RbSmO2 (#166), uniaxial strain ε = +1.5% along [0001] / GGA-PBEsol / average volume per atom 17.8 Å³ per atom; vs experimental value: unstrained RbSmO2 (R-3m): volume 18.23 Å³/atom (diffraction)
SrNbNO2 (#99) / GGA-PBEsol / average volume per atom 13.6 Å³ per atom
In4Al2Sb3As3 (#115) / PET-OMat-S (machine-learned potential) / average volume per atom 30.8 Å³ per atom
SrPdNiAl5 (Imm2) / PET-OMat-S (machine-learned potential) / average volume per atom 18.4 Å³ per atom
FeCoMn (#62) / PET-OMat-S (machine-learned potential) / average volume per atom 10.3 Å³ per atom
MnNi6Ga (P4/mmm) / SevenNet-0 (machine-learned potential) / average volume per atom 11.3 Å³ per atom
Pd5Cu (#123) / r²SCAN / average volume per atom 14.4 Å³ per atom
Na2TlScCl6 (#123) / r²SCAN / average volume per atom 32.8 Å³ per atom
Pd6Cu (#12) / r²SCAN / average volume per atom 14.5 Å³ per atom
ordered Ti2In0.5Ga0.5C (#166) / PET-MAD-S 1.6 (machine-learned potential) / average volume per atom 14.3 Å³ per atom
Nb7Mn (I4/mmm) / PET-OMat-S (machine-learned potential) / average volume per atom 17.4 Å³ per atom
K2CaPbBr6 (Fm-3m) / HSE / average volume per atom 39.5 Å³ per atom
Mn5Ga2C3 (R-3m) / GGA-PBEsol / average volume per atom 10.2 Å³ per atom
PdIn (#191) / GGA-PBEsol / average volume per atom 19.9 Å³ per atom
PtLi5 (C2/m) / GGA-PBEsol / average volume per atom 15.9 Å³ per atom
CaFeIrGe2 (#22), F222 site ordering / GGA-PBEsol (remark: doubtful: it relaxed to a cell whose proportions differ from the given one's by over 8%) / average volume per atom 16.8 Å³ per atom